Simulation summary

Compound, Symmetry, System, Method, Remark, Result, experiment
ZrVSi, P-62m, -, SevenNet-l3i5 (machine-learned potential), doubtful: it relaxed to a cell whose proportions differ from the given one's by over 8%, V/N 16.5 A^3/atom, ZrVSi (P4/nmm): volume = 16.41 Å³/atom (diffraction)
AsKSn, P6_3mc, under biaxial strain of +2% in the (10-10) plane, r2SCAN, -, conduction-band effective mass 0.11 m_e, -
CaOsFeP2, I-4m2, -, MACE-MPA-0 (machine-learned potential), without LO-TO splitting, ω_max(Γ) 333 cm⁻¹, -
CaCo2GaY, Imm2, -, r2SCAN, -, density 5.744 g cm⁻³; mean nearest-neighbor separation 2.571 Å; lattice constant a 3.959 Å; b-axis length 5.350 Å; c lattice constant 8.642 Å; average of the 10 shortest interatomic distances from the Co site 2.786 Å, -
BiGaMg2O6, R3, -, MACE-MPA-0 (machine-learned potential), -, lowest ω_opt(Γ) (< 0 if imaginary) 160.3 cm⁻¹, -
Ba2S5SnSr2, P1, "P1 site ordering, fraction of unlike pairs = 56%", PET-OMat-S (machine-learned potential), "doubtful: the cells may differ in a second way, such as a distortion that only some of them made, so their differences needn't come from the stated change", total energy with respect to the Cm-ordered phase -0.771 meV atom⁻¹, -
Cl3LiSn, Pm, -, SCAN, -, E_f -1.48 eV per atom, -
Ni3InSn3, Cm, -, MACE-MPA-0 (machine-learned potential), -, E_f -0.21 eV per atom, -